According to PBEsol, Zn₃CdS₃Se (Amm2, No. 38) has a theoretical smallest valence-to-conduction band gap at the same k-point of 1.025 eV.
According to r²SCAN, V₅Zr₄ (I4/mmm, No. 139) has a mass density of 6.294 g cm⁻³, an average distance from each atom to its closest neighbor of 2.749 Å, a lattice parameter a of 9.913 Å, a lattice parameter c of 3.327 Å and an average Zr-site bond length (14 nearest neighbors) of 3.093 Å.
At the HSE06 level, Ca₂Cs₄Cl₄IBr₃ (Amm2, No. 38) (uniaxial strain ε = -1% along [010]) shows a theoretical smallest valence-to-conduction band gap at the same k-point of 5.476 eV, a strain-induced change in total energy of 0.372 meV atom⁻¹ and a σ_uniaxial (tensile > 0) of -0.277 GPa.
According to PBEsol, Bi₂Si₃O₉ (P6₃/m, No. 176) (P = 4 GPa) has a CBM effective mass of 0.95 m_e.
According to PBEsol, Ag2MgSiO4 (I-4) has a theoretical smallest valence-to-conduction band gap at the same k-point of 0.963 eV.
According to SCAN, Cd₂Pb₂S₃Se (Pmm2, No. 25) has a volume per atom of 30.8 A^3/atom.
According to PBEsol, LiGaGeO4 (I-4) (remark: doubtful) has a harmonic mean of the directional hole effective masses of 4.958 m_e.
At the BEEF-vdW level, NbTiCr₂N₄ (P2/m, No. 10) (↑↑↓) shows a total magnetic moment per atom of 0.15 μB/atom.
According to PBEsol, Tl₂Co₂Ir₂ZrHf (P-4m2, No. 115) has a DOS within ~0.2 eV of EF of 0.381 states/eV per atom, a spin polarization near the Fermi level of 63.64 %, a Voigt–Reuss–Hill shear modulus of 57.23 GPa, an E_VRH of 155.6 GPa, a C11 of 282.2 GPa and a C12 of 108.5 GPa.
At the SevenNet-0+D3(BJ) (machine-learned potential) level, C₂₂H₁₂S₂ (P2₁, No. 4) shows a volume per atom of 9.9 A^3/atom. As measured, it has a volume of 10.66 Å³/atom (293 K, diffraction).
At the r²SCAN level, In₇P₂As₄Sb (R3m, No. 160) shows a volume per atom of 28.6 A^3/atom.
At the PBEsol level, Zn₃MgCa₄Ge₄ (Imm2, No. 44) (remark: without LO-TO splitting) shows a highest phonon wavenumber at q = 0 (without LO–TO splitting) of 342 cm-1.
At the HSE06 level, hcp Sc (P63/mmc) shows a volume per atom of 25.2 A^3/atom. In the lab, it shows a volume of 24.97 Å³/atom (diffraction).
According to HSE06+D3(BJ), Hf3PtSe8 (P-3m1) has a theoretical bandgap of 0.82 eV.
According to PBEsol, ordered Ta₁.₅Nb₁.₅W (Imm2, No. 44) (cell parameters taken from Ta₃W₂Mo₃) has a theoretical bandgap of 0.00 eV.
According to LDA, Al₂CuPSe₂ (I-4m2, No. 119) (remark: without LO-TO splitting) has a highest phonon wavenumber at q = 0 (without LO–TO splitting) of 440 cm-1.
At the SevenNet-l3i5 (machine-learned potential) level, Ni₆CoMn (Pmm2, No. 25) shows a heat of formation of -0.03 eV/atom.
At the BEEF-vdW level, theta-Al2O3 (C2/m) shows a volume per atom of 9.7 A^3/atom. Experiment gives it a volume of 9.37 Å³/atom (diffraction).
According to r²SCAN, Zr₂MoHfSi₄ (Pmmm, No. 47) has a heat of formation of -0.36 eV/atom.
At the HSE06 level, NiPtBa₂Sb₂ (P-6m2, No. 187) shows a total magnetic moment per atom of 0.06 μB/atom.
At the HSE06 level, TiRhPtCu (Pmmm) (at 4.5 GPa) shows a theoretical bandgap of 0.00 eV.
According to r2SCAN+D3(BJ), MoAu2 (Immm) has a DOS within ~0.2 eV of EF of 1.142 states/eV per atom and an avg. Fermi velocity vF of 2.927 10⁵ m/s.
At the PBEsol level, Mn2AgAl3 (P4/mmm) (-3% uniaxial strain along [001]) shows a lattice parameter a of 2.804 Å, a lattice parameter c of 10.37 Å, a mass density of 6.080 g cm⁻³, an average distance from each atom to its closest neighbor of 2.578 Å, a distance from manganese to the closest atom in its first coordination shell of 2.527 Å and a d_max from Mn to its first coordination shell of 2.804 Å.
According to PBEsol, Nb₂SSi (P6₃/mmc, No. 194) has a compression modulus of 177 GPa.
At the r2SCAN+rVV10 level, C₄H₈Cl₂N₈Zn (P2₁/c, No. 14) shows a volume per atom of 11.3 A^3/atom. Measurements on it find a volume of 12.12 Å³/atom (293 K, diffraction).
According to vdW-DF-C09, LiTaO2 (P63/mmc) has a C33 of 270.4 GPa, a C44 of 84.73 GPa, a νH of 0.209, an aggregate compressional wave velocity VP of 6.032 km/s, a S-wave velocity of the polycrystalline material of 3.657 km/s and an elastic Debye temperature θD of 568.2 K.
At the LDA level, SnHg₃Se₃Te (Amm2, No. 38) (remark: doubtful: it includes the strain energy of another functional's geometry) shows a heat of formation of -0.19 eV/atom.
At the rev-vdW-DF2 level, gamma-GaSe (R3m) (+0.8% uniaxial strain along [1-100]) shows a volume per atom of 25.0 A^3/atom. As measured, unstrained GaSe (P63/mmc) has a volume of 24.13 Å³/atom (diffraction).
At the r2SCAN+D3(BJ) level, SnMgO₃ (P4mm, No. 99) shows a CBM effective mass of 0.25 m_e.
According to r²SCAN, rhombohedral Al₄C₃ (under +2.4% shear between [1-100] and [11-20]) has a theoretical bandgap of 1.48 eV. In the lab, unstrained Al4C3 (R-3m) shows a band gap of 2.3 eV (single crystal, optical absorption).
At the SevenNet-0 (machine-learned potential) level, HgCoRhTa (I-4m2, No. 119) (remark: doubtful: it relaxed to a cell whose proportions differ from the given one's by over 8%) shows a heat of formation of -0.10 eV/atom.
At the TPSSh level, AgC₂N₃ (Cmcm, No. 63) (uniaxial strain ε = +1% along [001]) shows a theoretical smallest valence-to-conduction band gap at the same k-point of 4.111 eV.